Calculated properties

crystal & symmetry & system & experiment & theory & calculated band gap [eV] \\
\hline
antiperovskite PdCo3N & - & - & - & hybrid DFT (HSE06) & 0.00 \\
GaPdCaGe & R3m, no. 160 & - & - & DFT (PBEsol) & 0.00 \\
TiK2F4Cl2 & C2/m, no. 12 & - & - & PBE0 & 5.72 \\
Ba2Ta2O7 & Imma & - & - & DFT (PBEsol) & 3.04 \\
Cu4Rh & I4/mmm, no. 139 & - & - & DFT (r2SCAN) & 0.00 \\
InLiNa2Br2Cl4 & P1, no. 1 & -0.8% uniaxial strain along [100] & - & DFT (LDA) & 3.21 \\
ordered Cd0.8Mg0.2S0.8Se0.2 & R3m, no. 160 & +0.8% biaxial strain in the (11-20) plane & - & hybrid DFT (HSE06) & 1.77 \\
ordered Sc0.5Al0.5N & P-4m2, no. 115 & at 4 GPa & - & r2SCANh & 3.20 \\
GaSc3O6 & P-3m1, no. 164 & on the lattice of Sc3InO6 & - & revM11 & 9.14 \\
Cu3TaSe4 & P-43m & on the lattice of Cu3AsSe4 & unstrained Cu3TaSe4 (P-43m): band gap = 2.35 eV & GW (G₀W₀@PBE) & 0.79 \\
ScLa3S4 & Cmmm, no. 65 & on the lattice of La3YS4 & - & MS-B86bl & 0.00 \\
LaTa2Ir2 & I4/mmm & - & - & MS2 & 0.00 \\
Sn3Se2Te4 & P-3m1, no. 164 & on the lattice of Zr3Se2Te4 & - & HSE06+D3(BJ) & 0.00 \\
AlLa3O & Pm-3m, no. 221 & +1.12% shear strain between [110] and [001] & - & optB88-vdW & 0.00 \\
Al2TeS4 & C2/m & on the lattice of Ga2TeS4 & - & r2SCAN+D3(BJ) & 1.95 \\
GaTa2C & R3m, no. 160 & - & - & hybrid DFT (HSE06) & 0.00 \\
BeCdSe2 & Cm, no. 8 & - & - & mBEEF & 2.23 \\
orthorhombic CdP2 & - & +2.4% biaxial strain in the (001) plane & unstrained CdP2 (P43212): band gap = 2.06 eV (single crystal, 300 K) & optB86b-vdW & 1.39 \\
B2AsSb & P-4m2, no. 115 & - & - & evGW0@PBEsol & 1.33 \\
Zn2InGa3O8 & R-3m & - & - & DSH & 5.06 \\
Nb3CN2 & P-62m, no. 189 & - & - & HISS & 0.00 \\
PbO & P63/mmc & on the lattice of BaO & unstrained PbO (tetragonal alpha-PbO (litharge), P4/nmm): band gap = 1.8 eV (single crystal, reflectivity) & WC & 0.00 \\
AsSI & P3m1, no. 156 & on the lattice of SbSI & - & QSGW & 2.26 \\
SiBr2Cl & C2/m, no. 12 & at 1.5 GPa & - & HSE06+D3 & 5.45 \\
SrBaPCl & R3m, no. 160 & - & - & DSH & 2.67 \\
ordered W0.5Mo0.5S2 & P-6m2, no. 187 & -2% uniaxial strain along [11-20] & unstrained W0.5Mo0.5S2 (alloy, P63/mmc): band gap = 1.4 eV (photoluminescence at ambient conditions) & revPBE0 & 2.14 \\
Al2Cr3Ti & P4/mmm, no. 123 & - & - & PBEsol+SOC & 0.00 \\
Mg2CdZnTe4 & P3m1 & - & - & B1WC & 2.00 \\
Ga2ScYN4 & P4mm, no. 99 & - & - & r2SCAN+D3(BJ)-ATM & 0.89 \\
In3Ag2 & P-3m1, no. 164 & - & - & HSEsol & 0.00 \\
half-Heusler ScAuSn & F-43m & -1% uniaxial strain along [001] & - & TASK & 0.30 \\
enargite-type Cu3PS4 & - & -0.8% biaxial strain in the (001) plane & - & hybrid DFT (HSE06) & 2.31 \\